We ran r2SCAN+D3(BJ) on monoclinic Ge2O8SiSn in P2/m and found that its theoretical smallest direct gap is 2.075 eV.

When cubic F6K2Si in Fm-3m is calculated with MS2, the theoretical smallest direct gap is 8.089 eV. Experiment gives it an optical gap of 9.6 eV (powder, 7.3 K, exciton peak in synchrotron VUV luminescence excitation spectrum).

We ran HSE06@PBE on tetragonal HfO8Zr3 in P-4m2 (-2% biaxial strain in the (001) plane) and found that its theoretical smallest direct gap is 6.348 eV.

When orthorhombic AlNbO4 in Imm2 (+1% biaxial strain in the (001) plane) is calculated with HSE06@PBE, the theoretical smallest direct gap is 5.714 eV.